First-principles data

## H8TiN2F6 (P-3m1, trigonal), 2 GPa
rev-vdW-DF2 results
volume: 8 Å³ per atom
experiment: H8TiN2F6 (P-3m1) at ambient pressure: volume 8.39 Å³/atom (diffraction)

## TiAl2 (I41/amd, tetragonal), biaxially strained by +3% in the (001) plane
r²SCAN results
volume: 16 Å³ per atom
experiment: unstrained TiAl2 (Cmmm): volume 16.09 Å³/atom (diffraction)

## AuAlS2 (P42/m)
r2SCAN+D3(BJ) results
remark: doubtful: it relaxed to a cell whose proportions differ from the given one's by over 8%
volume: 25 Å³ per atom

## Al2Ga2S5Se (C2), -0.75% biaxial strain in the (001) plane
PBEsol results
volume: 18 Å³ per atom

## GeCl2F2 (Fdd2, orthorhombic)
rev-vdW-DF2 results
volume: 24 Å³ per atom

## FeCo3Pd (P-1, triclinic), uniaxially strained by +0.5% along [010]
PBEsol results
volume: 12 Å³ per atom

## Mo3Rh4Ir (Cmm2, orthorhombic)
r2SCAN+rVV10 results
volume: 14 Å³ per atom

## FeCo3Zn4 (P4/mmm, tetragonal), biaxially strained by -1.5% in the (001) plane
r²SCAN results
volume: 12 Å³ per atom

## ScAg5 (C2/m, monoclinic), biaxially strained by +2% in the (010) plane
r²SCAN results
volume: 18 Å³ per atom

## In2SnC (P63/mmc, hexagonal)
r2SCAN+SOC results
volume: 20 Å³ per atom

## discandium carbide (P-3m1, trigonal), 16 GPa
LAK results
volume: 16 Å³ per atom

## Sr4CrFeO6 (C2/m, monoclinic), uniaxially strained by -1.6% along [001]
MACE-MPA-0 (machine-learned potential) results
volume: 16 Å³ per atom

## Nb2V3Mo (R-3m), -2% biaxial strain in the (0001) plane
HSE06 results
volume: 15 Å³ per atom

## Hf4Ru3Co (Pmmm, orthorhombic), biaxially strained by +1% in the (001) plane
PBEsol results
volume: 16 Å³ per atom

## TiNiAgAl (F-43m, cubic)
LDA results
volume: 14 Å³ per atom

## PtHgF6 (R-3, rhombohedral)
r²SCAN results
volume: 14 Å³ per atom

## NaLiMgZrSe4 (P2/m, monoclinic)
HSE06 results
volume: 22 Å³ per atom

## La2AsSe (P4/mmm, tetragonal)
r²SCAN results
volume: 29 Å³ per atom

## Mg4NiPd2Ag (R-3m)
PBEsol results
volume: 16 Å³ per atom

## FeRu4In5 (P4/mmm, tetragonal), 10 GPa
MACE-MPA-0 (machine-learned potential) results
volume: 16 Å³ per atom

## Mn3Co5 (Pmm2)
MACE-MPA-0 (machine-learned potential) results
volume: 11 Å³ per atom

## TiCoCu (Cmcm, orthorhombic)
PBEsol results
volume: 12 Å³ per atom

## SbAlP2 (P-4m2, tetragonal), 2 GPa
PET-OMAD-S (machine-learned potential) results
volume: 23 Å³ per atom

## NpIr2Si2 (P4/nmm, tetragonal), uniaxially strained by +1.5% along [001]
PET-OMat-S (machine-learned potential) results
remark: not the ground state
volume: 17 Å³ per atom

## Sn2Ge5Si (Pmm2)
r²SCAN results
volume: 25 Å³ per atom

## PtAg3Cu4 (Pmm2, orthorhombic), biaxially strained by -0.75% in the (010) plane
SevenNet-0 (machine-learned potential) results
volume: 15 Å³ per atom

## In5N4As (R3m)
PBEsol results
volume: 18 Å³ per atom

## NiPt3O8 (P-3m1), +2.25% biaxial strain in the (0001) plane
rev-vdW-DF2 results
volume: 12 Å³ per atom

## Zr4N (Pm-3m, cubic)
WC results
volume: 18 Å³ per atom

## SrCa7Ni4 (P1, triclinic)
MACE-MPA-0 (machine-learned potential) results
volume: 30 Å³ per atom

## Nb3Cr (P63/mmc, hexagonal)
PBEsol results
volume: 17 Å³ per atom

## CaPtN (P42/mmc, tetragonal)
SevenNet-l3i5 (machine-learned potential) results
volume: 17 Å³ per atom